First-principles data

We ran DFT-LDA on hexagonal SnNi3 and found that its electronic DOS in a window of about ±0.4 eV centered on the Fermi energy is 0.780 states/eV per atom.
We ran HSE12 on AlNi2Pd [No. 123] (pressure: 7.5 GPa) (remark: doubtful: the cell isn't fully relaxed) and found that its net magnetization is 0.2 μ_B/atom.
When Rh6LiSi4 [No. 187] is calculated with DFT (PBEsol), the lowest zone-center optical phonon frequency (negative if imaginary) is 118.5 cm^-1, the phonon contribution to the basal-plane electrical resistivity at room temperature is 41.52 μΩ-cm, the ρ_ph(300 K) along c is 21.47 μΩ-cm, the total EPC strength λ is 0.276 and the electron mean free path at room temperature is 8.845 nm.
We ran hybrid DFT (HSE06) on Be2TeO [No. 65] and found that its calculated bandgap is 0.8 eV.
When ScTiZr6Cu4 [I4mm] (-1.2% biaxial strain in the (001) plane) is calculated with r2SCAN+SOC, the electronic DOS in a window of about ±0.4 eV centered on the Fermi energy is 0.680 states/eV per atom.
When Zn3SrBa2O6 [No. 5] is calculated with hybrid DFT (HSE06), the E_form is -2.1 eV per atom.
When cubic spinel Zn2GeO4 is calculated with DFT (r2SCAN), the average electronic part of the relative permittivity is 4.124, the zero-frequency electronic refractive index (directional average) is 2.031 and the optical birefringence (extraordinary minus ordinary) is 0.000. Experiment gives Zn2GeO4 (hexagonal, R-3) a refractive index of 1.802 (at 589 nm, along c).
When M-type LuTaO4 [C2/c] is calculated with DFT (r2SCAN) (remark: without LO-TO splitting), the highest Γ-point phonon frequency is 826 cm^-1.
When Al4NP2Bi [No. 25] (at the lattice parameters of Ga4NP2Bi) is calculated with DFT (r2SCAN), the lowest zone-center optical phonon frequency (negative if imaginary) is 53.19 cm^-1.
When CaSrICl3 [R3m] is calculated with DFT (PBEsol), the reciprocal of the direction-averaged inverse hole effective mass is 1.251 mₑ, the Voigt–Reuss–Hill shear modulus is 7.99 GPa, the Young's modulus (Voigt–Reuss–Hill average) is 21.10 GPa, the C11 is 40.13 GPa and the C12 is 18.97 GPa.
We ran hybrid DFT (HSE06) on CaAuB [P-6m2] (on the lattice of CaIrB) (remark: doubtful) and found that its mean carrier speed at the Fermi energy is 6.805 10⁵ m/s.
We ran DFT (PBEsol) on β-Ga2Se3 [Cc] (+1.5% biaxial strain in the (010) plane) (remark: without LO-TO splitting) and found that its highest Γ-point phonon frequency is 275 cm^-1.
When NiPtV6 [No. 200] is calculated with PET-OMat-S (machine-learned potential), the longitudinal sound speed in the polycrystalline material is 6.048 km/s, the polycrystalline transverse sound velocity is 3.198 km/s and the Θ_D (elastic) is 448.6 K.
When SnBe2GeP2As2 [No. 5] is calculated with r2SCAN+rVV10 (remark: doubtful: it includes the strain energy of another functional's geometry), the E_form is -0.3 eV per atom.
We ran DFT (PBEsol) on AlPtSi [No. 216] and found that its E_form is -0.8 eV per atom.
When LaKO2 [No. 166] (pressure: 7.5 GPa) is calculated with PET-MAD-S 1.6 (machine-learned potential), the isotropic average of the lattice thermal conductivity tensor at room temperature is 9.427 W m⁻¹ K⁻¹, the in-plane (⊥ c) lattice thermal conductivity at room temperature is 11.13 W m⁻¹ K⁻¹, the c-axis phonon thermal conductivity κ_ph at room temperature is 6.023 W m⁻¹ K⁻¹ and the isotopically pure lattice thermal conductivity κ_pure at room temperature, averaged over x, y and z is 9.464 W m⁻¹ K⁻¹.
We ran DFT-LDA on AlTe [Fm-3m] and found that its electronic DOS in a window of about ±0.2 eV centered on the Fermi energy is 0.431 states/eV per atom and its mean carrier speed at the Fermi energy is 10.08 10⁵ m/s.
We ran DFT (PBEsol) on InGa2AlP4 [P-42m] (+1% biaxial strain in the (001) plane) (remark: without LO-TO splitting) and found that its highest Γ-point phonon frequency is 414 cm^-1.
When Mo4ZrHf [No. 216] is calculated with MACE-MPA-0 (machine-learned potential), the lowest zone-center optical phonon frequency (negative if imaginary) is 104.1 cm^-1.
When AgMo [No. 11] is calculated with MS-PBEl (remark: doubtful), the mean carrier speed at the Fermi energy is 4.870 10⁵ m/s.
When BaBiO2Cl [Cmcm] is calculated with DFT (r2SCAN), the V/N is 22 Å³ per atom.
We ran OFR2 on PdFe4Zr [No. 216] and found that its calculated bandgap is 0.0 eV.
We ran hybrid DFT (HSE06) on Ga2S2Te [Cc] (+1.5% uniaxial strain along [100]) and found that its calculated min. direct gap is 2.679 eV, its elastic strain energy is 0.818 meV per atom and its axial stress under uniaxial loading (tensile positive) is 0.652 GPa.
When rock-salt ScAs is calculated with hybrid DFT (HSE06), the calculated bandgap is 0.0 eV. When it is measured, the band gap is 0 eV (metallic, no gap).
When ZrV2N3 [P4/nmm] is calculated with r2SCAN+SOC, the E_form is -1.3 eV per atom.
We ran DFT (PBEsol) on t-HfO2 (uniaxial [110] strain of +1%) (remark: without LO-TO splitting) and found that its highest Γ-point phonon frequency is 656 cm^-1. Experimentally, unstrained HfO2 (P21/c) has a highest zone-centre phonon of 773 cm⁻¹ (Raman scattering).
We ran HSEsol+SOC on CdPbGeO4 [Pmc21] (remark: doubtful) and found that its calculated bandgap is 0.4 eV.
When Hg2ZnSe2Te [I-4m2] is calculated with DFT (PBEsol), the lowest zone-center optical phonon frequency (negative if imaginary) is 18.03 cm^-1.
We ran PET-MAD-S 1.6 (machine-learned potential) on AlWNbTi [No. 99] and found that its Voigt–Reuss–Hill shear modulus is 64.99 GPa, its Young's modulus (Voigt–Reuss–Hill average) is 170.0 GPa, its C11 is 221.3 GPa, its C12 is 114.1 GPa, its C13 is 112.8 GPa and its C33 is 206.3 GPa.
When Zn2SrP2 [No. 164] is calculated with DFT (PBEsol), the calculated bandgap is 0.7 eV. Experiment gives it an optical gap of 1.7 eV (an indirect gap, at an unstated temperature, from a diffuse-reflectance Tauc plot, on a powder).
When AlGaHf [No. 129] is calculated with MACE-MPA-0 (machine-learned potential) (remark: without LO-TO splitting), the highest Γ-point phonon frequency is 290 cm^-1.
We ran DFT (r2SCAN) on SnGe4O9 [No. 5] and found that its V/N is 13 Å³ per atom.